{"compound": "RaGa₂Br₆", "system": "neutral Ra-site vacancy in a sheet, 36 atoms per supercell", "method": "HISS", "electron affinity χ [eV]": 6.5}
{"compound": "cubic V₆WSi", "space_group": "#200", "system": "neutral vanadium-site vacancy, 32 atoms per supercell", "method": "DFT (r2SCAN)", "D(E) averaged from about 0.4 eV below to about 0.4 eV above E_F [states/eV per atom]": 0.955}
{"compound": "orthorhombic Pt₄Pd₃", "space_group": "#71", "method": "BEEF-vdW", "D(E) averaged from about 0.2 eV below to about 0.2 eV above E_F [states/eV per atom]": 1.958}
{"compound": "wurtzite ZnS", "space_group": "#186", "method": "DFT (r2SCAN)", "theoretical width of the largest electronic gap close to E_F [eV]": 2.783, "theoretical HOMO-LUMO gap [eV]": 2.783, "lab value": "band gap 3.87 eV"}
{"compound": "tetragonal Y₄ZrN₅", "space_group": "#87", "system": "neutral antisite Zr on the Y sublattice, 30-atom cell, μ_i = μ_i(pure element)", "method": "MACE-MPA-0 (machine-learned potential)", "E_f [eV]": 0.1}
{"compound": "tetragonal ZrTa₃C₄", "space_group": "#139", "system": "neutral antisite Zr on the Ta sublattice (site 2 of 2), 40-atom cell, μ_i = μ_i(pure element)", "method": "WC", "remark": "doubtful: it includes the strain energy of another functional's geometry", "E_f [eV]": -0.8}
{"compound": "cubic BaSnO₃", "space_group": "#221", "system": "Lu atom occupying a Ba lattice site, on 1 of 8 sublattice sites", "method": "DFT (r2SCAN)", "unit cell dimension a [Å]": 4.146, "ΔV_atom/V_atom [%]": 1.078}
{"compound": "BaPtZn3", "space_group": "Cmc21", "system": "(010) surface, 12.0 Å film", "method": "DFT (PBEsol)", "D(E) averaged from about 0.2 eV below to about 0.2 eV above E_F [states/eV per atom]": 0.502}
{"compound": "tetragonal BaBi₄O₆Cl₂", "space_group": "#139", "system": "neutral O-site vacancy (next to 4 Bi), 26 atoms per supercell", "method": "DFT (r2SCAN)", "D(E) averaged from about 0.4 eV below to about 0.4 eV above E_F [states/eV per atom]": 0.133}
{"compound": "KNaTeBr6", "space_group": "P312", "system": "(11-20) surface, 3.7 Å film", "method": "HISS", "theoretical bandgap energy [eV]": 0.0}
{"compound": "SC16 GaAs", "space_group": "Pa-3", "system": "P substituting for As, 1 in 16", "method": "DFT (LDA)", "remark": "doubtful: it includes the strain energy of another functional's geometry", "substitution energy E_sub [eV]": -0.1}
{"compound": "triclinic InSb₃S₂Te₄", "space_group": "#1", "system": "freestanding sheet, 2-layer slab", "method": "rVV10", "conduction-band effective mass [m_0]": 0.38}
{"compound": "hexagonal Sc₂N (112̄0) surface", "space_group": "#186", "system": "9.6 Å thick film", "method": "DFT (PBEsol)", "remark": "doubtful: the cells may differ in a second way, such as a distortion that only some of them made, so their differences needn't come from the stated change", "specific surface energy [J/m^2]": 1.8}
{"compound": "tetragonal Cs₂SnCl₄Br₂ (100) surface", "space_group": "#139", "system": "7.5 Å thick film", "method": "PET-MAD-S 1.6 (machine-learned potential)", "specific surface energy [J/m^2]": 0.1}
{"compound": "orthorhombic LiCaAs (001) surface", "space_group": "#62", "system": "11.8 Å thick film", "method": "MS0", "remark": "doubtful: it includes the strain energy of another functional's geometry", "specific surface energy [J/m^2]": 0.9}
{"compound": "Sn5S6Se4", "space_group": "P3m1", "method": "HSE06+D3(BJ)", "theoretical width of the largest electronic gap close to E_F [eV]": 1.328, "theoretical HOMO-LUMO gap [eV]": 1.328, "lab value": "SnS1.2Se0.8 (alloy, P-3m1): band gap 1.71 eV (300 K, piezoreflectance)"}